Calculated properties

1. orthorhombic YAg2Sn (Pmmn): r2SCAN mean atomic volume 22.1 Å³ per atom
2. cubic ZrNiCu4 (F-43m): r2SCAN mean atomic volume 13.0 Å³ per atom
3. orthorhombic Y4InSn3 (Pmm2): r2SCAN mean atomic volume 27.7 Å³ per atom
4. cubic CrCu7 (Fm-3m): r2SCAN mean atomic volume 12.0 Å³ per atom
5. orthorhombic Ba2ZnBiAs (Cmc2_1): r2SCAN+rVV10 mean atomic volume 33.9 Å³ per atom
6. monoclinic indium monosulfide (InS) (C2/m): r2SCAN+rVV10 mean atomic volume 23.5 Å³ per atom; vs measured: InS (Pnnm): volume 23.29 Å³/atom (diffraction)
7. Cu2GaTeS2 (Cc): r2SCAN mean atomic volume 20.7 Å³ per atom
8. YHf2Ga4 (I4/mmm): r2SCAN mean atomic volume 19.4 Å³ per atom